Compound	Symmetry	System	experiment	Theory	Remark	Result
cubic perovskite barium titanate	-	+4.5% uniaxial strain along [001]	unstrained BaTiO3 (Pm-3m): band gap 3.41 eV (thermal gap from high-temperature equilibrium conductivity (above 600 C), conductivity minimum vs PO2)	PBE+U	-	calculated Eg (direct) 2.157 eV
N2OTi2	Cmc21	-	-	DFT (PBE)	-	volume per atom 16.7 A^3/atom
BBaC7	Amm2	-	-	DFT (PBE)	-	electronic DOS in a window of about ±0.2 eV centered on the Fermi energy 0.220 states/eV per atom
Hf3Ti2NbN6 (hafnium titanium niobium nitride)	Amm2	-	-	PET-OMat-S (machine-learned potential)	-	modulus of rigidity (Hill average) 131.2 GPa; modulus of elasticity (Hill average) 336.4 GPa; ν (Hill average) 0.282; polycrystalline longitudinal elastic wave velocity vl 6.504 km s⁻¹; polycrystalline shear wave velocity 3.581 km s⁻¹; Debye temperature ΘD from the average sound velocity 535.4 K
Ba3V4O9 (barium vanadium oxide)	C2	-	-	PBE+U	-	ΔEf -2.73 eV/atom
GdAg3Si2 (gadolinium silver silicide)	P6/mmm	-	-	DFT (PBEsol)	doubtful	electronic DOS in a window of about ±0.2 eV centered on the Fermi energy 0.529 states/eV per atom; spin polarization near the Fermi level -32.62 %
PbCdTe2	I4/mcm	-	-	r2SCAN meta-GGA	-	unit-cell parameter a 8.093 Å; lattice parameter c 7.463 Å; volumetric mass density 7.811 g/cm^3; avg. NN distance rNN 3.030 Å; shortest center-to-vertex distance in the Pb coordination polyhedron 3.481 Å; d_max from Pb to its first coordination shell 4.047 Å
AgSn2As2 (silver tin arsenide)	R-3m	-	-	DFT-LDA	-	volume per atom 22.6 A^3/atom
Sr2FeTaO6 (strontium iron tantalum oxide)	P4/mmm	+1.5% uniaxial strain along [100]	unstrained Sr2FeTaO6 (P21/c): volume 12.57 Å³/atom (diffraction)	DFT (PBEsol)	-	volume per atom 12.4 A^3/atom
ReO3-type tungsten trioxide	-	-	WO3 (P21/c): band gap 2.6 eV (bulk)	DFT (PBEsol)	-	calculated band-gap energy 0.54 eV
ScInSe2Te	-	sheet	-	r2SCAN+D3(BJ)	-	calculated band-gap energy 0.63 eV
Cu2O4SiZn	P-3m1	-	-	DFT (PBE)	-	volume per atom 11.2 A^3/atom
Ba2F2Mn2OSe2	I4/mmm	spins alternating (101) planes	-	LDA+U	-	max. atomic spin moment ms 4.451 Bohr magnetons
Li6Mn5O10 (lithium manganese oxide)	P1	-	-	PBE+U	-	unit-cell parameter a 5.169 Å; lattice constant b 5.709 Å; lattice parameter c 7.898 Å
Ge3SiSn2	P3m1	-	-	DFT (PBE)	-	ΔEf 0.12 eV/atom
Ge4Si3	R3m	-3.6% biaxial strain in the (0001) plane	-	BLYP	-	calculated Eg (direct) 0.897 eV